## Mo3MnGa2C2 (P3m1)
DFT (PBEsol) results
magnetization M: 0.2 μB/atom

## Al8NP7 (P-4m2), neutral P self-interstitial (P_i), 64-atom cell, from the pure elements
r2SCAN meta-GGA results
remark: doubtful
E_form: 3.4 eV

## Ta8NiB6 (C2/m), far pair
r2SCAN+SOC results
remark: doubtful: it includes the strain energy of another functional's geometry
pair interaction energy E_int (negative values indicate attraction): -0.324 eV

## CuPN2 (Fdd2)
HSE06 hybrid DFT results
theoretical energy gap: 3.3 eV

## BaSb2 (I4_1/amd)
r2SCAN meta-GGA results
cell volume per atom: 33 A^3/atom
experiment: BaSb2 (P21/m): volume = 35.13 Å³/atom (diffraction)

## NiCuAl2 (Fm-3m)
DFT-LDA results
theoretical energy gap: 0.0 eV

## Bi2InS4I(0 1 0) surface (C2/m), 7.9 Å film
DFT (PBEsol) results
surface formation energy: 0.3 J m⁻²

## Ni8ZnSi2(0 0 1) surface (Immm), 10.6 Å film
HSE06 hybrid DFT results
vacuum work function: 4.9 eV

## Y2IrNi (P21/m), (010) surface, 8.1 Å film
DFT (PBEsol) results
surface formation energy: 1.6 J m⁻²

## FeCr2Se4(1 1 0) surface (C2/m), 17.0 Å film
r2SCAN meta-GGA results
magnetization M: 1.2 μB/atom

## Hf2FeSi2 (C2/m), As atom occupying a Si lattice site (As_Si) (next to 1 Fe, 7 Hf and 1 Si), 1 in 12
DFT-LDA results
remark: doubtful: it includes the strain energy of another functional's geometry
energy of substitution: 0.1 eV

## Ba2In5Al3 (C222), Sn substituting for Al (5-fold site), 1 in 9
HSE06 hybrid DFT results
energy of substitution: -0.1 eV